Calculated properties

We ran DFT-r2SCAN on CaHgGeSb2 (P-6m2) ((0001) plane strained biaxially by -1.6%) and found that its volume is 31 Å³ per atom.
We ran DFT-PBE on Cu3AsP2Cl2 (Fmm2) (at p = 3 GPa) and found that its volume is 20 Å³ per atom.
Experimentally, YAlO3 (P63/mmc) has a volume of 12.34 Å³/atom (diffraction). When hexagonal yttrium orthoaluminate is calculated with TPSS, the volume is 12 Å³ per atom.
We ran PET-OMat-S (machine-learned potential) on Zr4AlN3 (P6_3/mmc) and found that its volume is 14 Å³ per atom.
When TaSbS5 (I4mm) is calculated with MACE-MPA-0 (machine-learned potential), the volume is 35 Å³ per atom.
We ran DFT-PBE on Cs2Ge2Cl3Br3 (P-4m2) (at p = 2 GPa) and found that its volume is 31 Å³ per atom.
When Ti4FeIr2Ni (R-3m) is calculated with DFT-PBEsol, the volume is 14 Å³ per atom.
We ran SevenNet-0 (machine-learned potential) on TiV4Si3 (I4/mcm) ((001) plane strained biaxially by +1.5%) and found that its volume is 14 Å³ per atom.